First-principles data

crystal, space group, measured, method, cell volume per atom [Å^3/atom]
Sn2MgTe4, "R-3m, no. 166", -, r2SCAN+rVV10, 30.4
AlScTh, "P4mm, no. 99", -, r2SCAN, 24.1
Ga4Nb9C8, "R-3m, no. 166", -, r2SCAN, 13.0
Ti2SiTe2, "R-3m, no. 166", -, r2SCAN+rVV10, 22.4
NbW8, I4/mmm, -, r2SCAN, 16.1
Mo7CrS14, "R3, no. 146", -, r2SCAN+rVV10, 17.9
V8Ag7O24, "P1, no. 1", -, r2SCAN, 12.7
rhombohedral molybdenum disulfide, -, volume 17.68 Å³/atom (diffraction), rev-vdW-DF2, 17.9